ordered Hf0.5Zr0.5O2 in P-4m2, N at the O position (N_O) (next to 2 Hf), 6.25% N doping, -1% biaxial strain in the (001) plane
functional: SCAN
net magnetic moment of the simulation cell (spin only): 1 μ_B
max. atomic spin moment ms: 0.485 μ_B

ordered In0.4Al0.6Sb(11-20) surface in R3m, thickness t = 6.7 Å
functional: LDA
VBM depth below vacuum: 4.97 eV

Cd5S2Se2Te(100) surface in I-4m2, thickness t = 6.5 Å
functional: r2SCAN
VBM depth below vacuum: 5.52 eV

IrO2 in P4_2/mnm
functional: PBE
ΔEf: -0.83 eV per atom
experiment: formation enthalpy = -57.7 kcal/mol, or -0.834 eV/atom (TiO2 type, 298 K)

MoSi2-type Hf2Cu in I4/mmm, (001) surface, 22.3 Å film
functional: PBEsol
workfunction: 4.03 eV

ordered Ta0.5Nb0.5N in Amm2, neutral Nb antisite on the Ta site (Nb_Ta), 32-atom supercell at +3% (11-20) epitaxial strain
functional: r2SCAN
density of states N(E) averaged over approximately EF ± 0.4 eV: 0.161 states/eV per atom

TiNbO4, film, in (100) orientation,, ~10 Å thick ({110} of the parent tetragonal lattice), outermost O replaced by Se
functional: PBE
magnetic moment: 0.10 μB/atom

β-tin Si in I4_1/amd
functional: WC
theoretical energy band gap: 0.00 eV
experiment: Si (Fd-3m): band gap = 1.11 eV (300 K)

YNbO4(001) surface in P2/c, thickness t = 10.6 Å
functional: HSE06@PBE
electron affinity (EA): 2.94 eV

half-Heusler ZrCoSb, Te at the Sb position (Te_Sb), 1-in-8 replacement
functional: r2SCAN
cell length a: 6.066 Å
doped-site bond distance d_avg, averaged over the 4 nearest neighbours: 2.611 Å
change in cell volume per atom: 0.049 %

η-AuSn4 in Ccce
functional: PBEsol
cell length a: 6.489 Å
b-axis lattice constant: 11.77 Å
cell length c: 6.520 Å
density: 8.960 g/cm³
avg. NN distance rNN: 2.861 Å
shortest nearest-neighbor distance: 2.861 Å
experiment: a = 6.547, b = 11.757, c = 6.496 Å (X-ray diffraction, on the paper's own axes); AuSn4 (η, PtSn4 type, Aea2): density = 9.2 g/cm³

Sn3CSi8 in Cm
functional: PBEsol
shear sound speed (polycrystalline): 3.678 km/s
elastic-constant Debye temperature TD: 440.1 K

MoB4 in Immm
functional: PBEsol
lowest zone-centre optic mode frequency (negative when imaginary): 332.9 cm^-1

ordered AlP0.5Sb0.5 in C2
functional: PBE+D3(BJ)
theoretical energy band gap: 0.61 eV

MnZn(110) surface in Pm-3m, thickness t = 8.3 Å
functional: PBEsol
remark: doubtful
spin polarization near EF: -60.12 %

WSSe, neutral S antisite on the W site (S_W) in a sheet, 36-atom supercell
functional: r2SCAN
theoretical widest DOS gap near the Fermi level EF: 0.535 eV
theoretical energy separation between the highest filled and lowest empty states: 0.535 eV

WTiO4(100) surface in Pmma, thickness t = 5.9 Å
functional: LDA
workfunction: 4.51 eV

2H-TaS2, two-dimensional crystal, N = 2 layers
functional: vdW-DF-cx
density of states N(E) averaged over approximately EF ± 0.2 eV: 0.756 states/eV per atom

diamond-cubic Ge, substitutional Si atom (Si_Ge), 1-in-54 replacement
functional: PBE
cell length a: 5.762 Å
doped-site bond distance d_avg, averaged over the 4 nearest neighbours: 2.454 Å
change in cell volume per atom: -0.328 %

CuAlSe2 in Amm2, Si substituting for Al, 1 in 9
functional: MACE-MPA-0 (machine-learned potential)
remark: doubtful: it includes the strain energy of another functional's geometry
ΔE_sub: 1.31 eV

MoSi3C4(11-20) surface in P3m1, thickness t = 4.7 Å
functional: MACE-MPA-0 (machine-learned potential)
surface energy: 2.35 J/m^2

monoclinic GaTe, two-dimensional crystal, N = 2 layers
functional: HSE06@PBE
remark: doubtful: the k-mesh, or the interpolation on it, may be too coarse
electron affinity (EA): 3.67 eV

KAuCl4 in P2_1/c, neutral Au self-interstitial (Au_i), 24-atom simulation cell, with respect to the elemental phases
functional: MS2
remark: doubtful: it includes the strain energy of another functional's geometry
ΔEf: 1.23 eV

stishovite (SiO2), (110) surface, thickness t = 15.0 Å
functional: PBE
avg. NN distance rNN: 1.750 Å
extent of the slab's atomic coordinates along the surface normal: 14.38 Å
shortest nearest-neighbor distance: 1.679 Å

Hf2SnSiO8 in I-4m2, Ta substituting for Hf (4-fold site), 1 in 4
functional: PBE
remark: doubtful: it includes the strain energy of another functional's geometry
ΔE_sub: 3.57 eV

SnGeN2 in Ima2, Al substituting for Sn, 1 in 8
functional: PBEsol
remark: doubtful
net magnetic moment of the simulation cell (spin only): 0.184 μ_B
max. atomic spin moment ms: 0.025 μ_B

TiGeSi in F222
functional: MACE-MPA-0 (machine-learned potential)
mean atomic volume: 15.1 Å³ per atom

Al3PAsSb(010) surface in Cm, thickness t = 6.1 Å
functional: HSE06@PBE
theoretical direct band gap: 0.922 eV

BaNi2PAs(100) surface in I4mm, thickness t = 7.9 Å
functional: PBEsol
avg. NN distance rNN: 2.414 Å
extent of the slab's atomic coordinates along the surface normal: 6.335 Å
shortest nearest-neighbor distance: 2.132 Å

zinc-blende GaSb in F-43m
functional: PBE+D3(BJ)
remark: doubtful: it includes the strain energy of another functional's geometry
ΔEf: -0.10 eV per atom
experiment: formation enthalpy = -43.9 kJ/mol, or -0.227 eV/atom (298 K)

Sn3Te2(010) surface in P2_1/m, thickness t = 4.0 Å
functional: PBEsol
electron affinity (EA): 4.42 eV

Ga8Se5S3 in P3m1, neutral Cu interstitial, 48-atom cell
functional: rVV10
theoretical widest DOS gap near the Fermi level EF: 0.507 eV
theoretical energy separation between the highest filled and lowest empty states: 0.000 eV